Simulation summary

| crystal | space group | case | method | remark | result | lab value |
|---|---|---|---|---|---|---|
| cubic BiAgSr₂(110) slab | Fm3̄m, no. 225 | 14.0 Å thin film | r²SCAN | - | surface energy per unit area 0.54 J/m2 | - |
| tetragonal Al₆Cu₃Ni₂Pt | I4mm, no. 107 | indium substitutional on aluminum (In_Al) (next to 6 Al, 2 Cu, 4 Ni and 2 Pt), 16.7% In-doped | BEEF-vdW | - | average DOS within approximately ±0.4 eV of the Fermi level 0.276 states/eV per atom | - |
| tetragonal AuPtMg₂Ba(100) slab | I4mm, no. 107 | 8.7 Å thin film | PBEsol | - | average DOS within approximately ±0.2 eV of the Fermi level 0.432 states/eV per atom | - |
| AlNb₄C₃ MAX phase | - | cadmium substitutional on niobium (Cd_Nb) (3-fold site), 4.17% Cd-doped | BEEF-vdW | - | average DOS within approximately ±0.4 eV of the Fermi level 0.315 states/eV per atom | - |
| rhombohedral ordered Hg₀.₄Zn₀.₆Se₀.₆Te₀.₄(112̄0) slab | R3m, no. 160 | 4.2 Å thin film | HSE06 | - | calculated lowest direct band-gap energy E_dir 2.583 eV | - |
| V8Ni | I4/mmm | - | PBEsol | - | elastic constant C33 304.9 GPa; elastic constant C44 48.82 GPa; ν_H 0.364; polycrystalline longitudinal elastic wave velocity v_l 6.468 km s⁻¹; v_t (polycrystal) 2.994 km s⁻¹; Debye temperature from elastic constants 431.4 K | - |
| wurtzite BeO | P63mc | Ag substituting for Be, 1 in 18 | r²SCAN | - | cell spin magnetic moment 1 Bohr magnetons; maximum site-projected spin moment 0.373 Bohr magnetons | - |
| orthorhombic ordered Cs₀.₅Na₀.₅C | Pbcm, no. 57 | nitrogen substitutional on carbon (N_C) (5-fold site), 1/16 substitution | r2SCAN+D3(BJ) | doubtful: the moment doesn't fit the electron count, so bands are partly filled on this k-mesh | cell spin magnetic moment 0.778 Bohr magnetons; maximum site-projected spin moment 0.064 Bohr magnetons | - |
| tetragonal NbTiGe | P4/nmm, no. 129 | magnesium substitutional on titanium (Mg_Ti), 1/8 substitution | PET-OMat-S (machine-learned potential) | - | substitutional energy 1.46 eV | - |
| orthorhombic Al₃Cu₄Ag | Pmma, no. 51 | lead substitutional on silver (Pb_Ag), 1/4 substitution | PBEsol | doubtful | substitutional energy 1.76 eV | - |
| NbSe₅ | - | bromine substitutional on selenium (Br_Se) (next to 1 Nb and 2 Se) in a sheet, 1/30 substitution | PBEsol | - | cell parameter a 3.453 Å; unit-cell parameter b 12.55 Å; distance between the outermost atomic planes 4.681 Å; mean distance between the dopant and its 3 nearest neighbours 2.907 Å; change in the in-plane area per atom 0.703 % | - |
| tetragonal IrNiMoHg | I4/mmm, no. 139 | - | PBEsol+DMFT | - | maximum dynamically screened moment of a d shell in the paramagnetic state 0.103 Bohr magnetons; max. instantaneous d moment 1.768 Bohr magnetons; m*/m_band 1.183 | - |
| hexagonal Ga₃CoLa₃Ge₂(101̄0) slab | P6̄2m, no. 189 | 6.2 Å thin film | HSE06 | - | average DOS within approximately ±0.2 eV of the Fermi level 0.363 states/eV per atom; DOS spin polarization near E_F -4.56 %; maximum site-projected spin moment 1.595 Bohr magnetons | - |
| Ir3PtCu4 | C2/m | Au substituting for Cu (next to 6 Cu and 6 Ir), 1 in 16 | PBEsol | - | average DOS within approximately ±0.4 eV of the Fermi level 1.103 states/eV per atom | - |
| orthorhombic GaMg₃ | Pmmn, no. 59 | neutral vacant gallium site (Va_Ga), 32-atom simulation cell, Ga-rich chemical potentials | r²SCAN | - | formation enthalpy 1.29 eV | - |
| rhombohedral AuPd₈Ca₃ | R3m, no. 160 | zinc substitutional on gold (Zn_Au), 1/4 substitution | r2SCAN+SOC | - | average DOS within approximately ±0.4 eV of the Fermi level 0.521 states/eV per atom | - |
| tetragonal Pt₃Ti₅ | P4̄m2, no. 115 | neutral vacant platinum site (Va_Pt) (14-fold site), 32 atoms/cell | HSE06 | - | average DOS within approximately ±0.4 eV of the Fermi level 0.620 states/eV per atom | - |
| trigonal Rh₂SrO₆ | P3̄1m, no. 162 | neutral oxygen self-interstitial (Oᵢ), relative to the pure elements, supercell of 27 atoms | r²SCAN | - | formation enthalpy 0.56 eV | - |
| orthorhombic Ti₂PbO₅(100) slab | Pmmn, no. 59 | 3.7 Å thin film | PBEsol | - | ionization potential 6.15 eV | - |
| tetragonal AlRu₄Ta₂Ti(110) slab | P4/mmm, no. 123 | 8.7 Å thin film | r2SCAN+SOC | doubtful: it includes the strain energy of another functional's geometry | surface energy per unit area 2.47 J/m2 | - |
| TlLaI | - | neutral iodine-on-thallium antisite defect (I_Tl) in a sheet, 24 atoms/cell | HSE06 | doubtful | work function φ 3.99 eV | - |
| monoclinic AuKCl₂ | C2/m, no. 12 | - | PBEsol | - | cell parameter a 8.676 Å; unit-cell parameter b 4.921 Å; unit-cell edge length c 7.527 Å; density 3.388 g cm⁻³; mean nearest-neighbor separation 2.473 Å; conventional unit-cell parameter β 110.5 deg | - |
| GaAlN2 | Cm | - | HSE06@PBE | - | calculated band-gap energy 4.27 eV | - |
| tetragonal Ni₂RhTa | P4/mmm, no. 123 | - | PET-OMat-S (machine-learned potential) | - | bulk elastic modulus 224 GPa | - |
| Ta3Mo | P-1 | neutral Ta vacancy (site 3 of 3), 32-atom cell | HISS | - | average DOS within approximately ±0.4 eV of the Fermi level 0.759 states/eV per atom | - |
| Mg2Ir3Sb | P-3m1 | (10-10) surface, 3.8 Å film | PBEsol | - | work function φ 3.85 eV | - |
| Hf4ZrC5 | I4/mmm | (110) surface, 4.6 Å film | r²SCAN | - | surface energy per unit area 1.91 J/m2 | - |
| tetragonal SnZrBa₂O₆ | P4/mmm, no. 123 | - | r²SCAN | - | calculated largest spacing between adjacent energy levels near the Fermi level 3.988 eV; calculated HOMO-LUMO energy gap ΔE_HL 3.988 eV | BaZr0.5Sn0.5O3 (alloy, Pm-3m): band gap 4.2 eV (UV-vis diffuse reflectance at room temperature) |
| Mo3Se4 | R-3 | Te substituting for Se (3-fold site), 12.5% Te | HSE06 | - | calculated largest spacing between adjacent energy levels near the Fermi level 1.332 eV; calculated HOMO-LUMO energy gap ΔE_HL 0.067 eV | undoped Mo3Se4 (Chevrel phase, R-3): band gap 0 eV (a metal, no gap) |
| orthorhombic ordered AlP₀.₂As₀.₂Sb₀.₆ | Imm2, no. 44 | - | PET-MAD-S 1.6 (machine-learned potential) | - | Debye temperature from elastic constants 332.0 K | - |
| gamma-TiAl | P4/mmm | Rh substituting for Ti, 1 in 16 | HSE06 | - | average DOS within approximately ±0.4 eV of the Fermi level 0.564 states/eV per atom | - |
| AgGa6Sn | P4/mmm | Au substituting for Ag, 1 in 4 | PBEsol | - | substitutional energy -0.31 eV | - |